formula  space group  system  method  result
hexagonal Fe3Al2Ge(11-22) surface  No. 194  -  DFT-r2SCAN  surface energy 1.67 J/m2
Li2TaO3  Immm  -  r2SCAN+rVV10  volume 9.0 Å³/atom
cubic Ni2ZnSb  No. 225  -  DFT-r2SCAN  density 9.28 g/cm³; energy above competing phases 175 meV/atom; cohesive energy 3.41 eV/atom; states at Fermi level 0.33 per eV per atom
monoclinic PZT 40/60(113) surface  No. 8  -  DFT-r2SCAN  surface energy 1.02 J/m2
PdAl7W12O48  P1  -  DFT-HSE06  theoretical band gap 2.51 eV
tetragonal AcCu2Zn9(110) surface  No. 141  -  DFT-r2SCAN  surface energy 1.30 J/m2
Mg2ZnO3  P-3m1  -  DFT-r2SCAN  depth of the self-trapped hole's level 1.48 eV; hole self-trapping energy 0.508 eV
PbCu2SiS4  P3221  -  DFT-r2SCAN  density-of-states mass of the electrons 3.24 mₑ; density-of-states mass of the holes 1.26 mₑ; electrons' least distance to the next band, among the states near their edge 0.00 eV; electron mass in the lightest direction 0.58 mₑ; electron mass in the heaviest direction 1.47 mₑ; distance from the electrons' edge to the other spin's 0.00 eV
cubic Si28C3P  No. 217  -  B3LYP  net magnetic moment 0.00 μB/atom
monoclinic Sr2ZnO3  No. 15  -  an estimate of Ce³⁺'s light (PBEsol ΔSCF and a learned potential's force constants, scaled to measurement)  estimated energy of Ce³⁺'s 5d-4f emission 2.61 eV
monoclinic Tl2SnSeS2(100) surface  No. 12  -  DFT-r2SCAN  ionization energy 5.51 eV
trigonal Ba3SrTa2O9  No. 164  -  DFT-HSE06  theoretical least direct gap 5.06 eV
triclinic Mg3Ga3N5  No. 2  -  DFT-r2SCAN  theoretical band gap 1.96 eV
monoclinic GaV3O9  No. 15  element: O  an NMR calculation (GIPAW in r2SCAN-L)  largest span of ¹⁷O's shielding 972 ppm
La3Al5O12  Ia-3d  -  derived from HSE06+D3, and from the study of self-trapping (r2SCAN, with the carrier's self-interaction removed), with any spin-orbit correction  theoretical band gap, with any spin-orbit shift, less the depth of the self-trapped hole's level 3.38 eV
trigonal Pt2Al3  No. 164  -  r2SCAN+rVV10  net magnetic moment 0.00 μB/atom